NaTmS2O8 (P2_1/m, No. 11)
functional: PBEsol
maximum site-projected spin moment: 1.824 Bohr magnetons

Cu3P2O8 (R3, No. 146)
functional: r2SCAN
remark: not the ground state
maximum site-projected spin moment: 0.700 Bohr magnetons
measured: Cu3P2O8 (P-1): ordered moment 0.68 μB (for Cu)

Rb2CuCl2Br2(110) surface (Cmce, No. 64), slab thickness = 9.8 Å
functional: PBEsol
maximum site-projected spin moment: 0.472 Bohr magnetons

Ca3FeN3 (Cmcm, No. 63)
functional: HSE06
maximum site-projected spin moment: 2.506 Bohr magnetons

EuH2 (Pnma), (010) surface, 5.4 Å film
functional: PBEsol+U+SOC
maximum site-projected spin moment: 6.716 Bohr magnetons
maximum magnitude of the site-projected orbital moment: 0.044 Bohr magnetons

CsRbMn2Br6 (P-6m2)
functional: r2SCAN+SOC
remark: not the ground state
maximum site-projected spin moment: 4.501 Bohr magnetons
maximum magnitude of the site-projected orbital moment: 0.006 Bohr magnetons

NiSiO3 (nickel metasilicate) (C2/c, No. 15), (001) slab, slab thickness = 9.7 Å
functional: HSE06
maximum site-projected spin moment: 1.751 Bohr magnetons

Cs2NpBr6(111) surface (Fm-3m, No. 225), slab thickness = 12.7 Å
functional: HSE06
maximum site-projected spin moment: 2.950 Bohr magnetons

γ-dinickel orthosilicate, Pd on the Ni site, on 1 of 8 sublattice sites
functional: r2SCAN
maximum site-projected spin moment: 1.687 Bohr magnetons

ScBi2S4Br (C2/m, No. 12), neutral vacant Bi site, simulation box of 48 atoms
functional: DD-r2SCANH
remark: doubtful: differences from other cells or methods may come from unequal k-meshes, smearings or other settings
maximum site-projected spin moment: 0.353 Bohr magnetons

AlSeO4F (P-1, No. 2), neutral vacant F site, simulation box of 28 atoms
functional: r2SCAN+D3(BJ)-ATM
remark: doubtful: the cell, or its vacuum, may be too small for this result
maximum site-projected spin moment: 0.294 Bohr magnetons

hexagonal perovskite Ba5Ta4O15, Ir on the Ta site (3-fold site), on 1 of 4 sublattice sites
functional: PBEsol
remark: doubtful: differences from other cells or methods may come from unequal k-meshes, smearings or other settings
maximum site-projected spin moment: 0.786 Bohr magnetons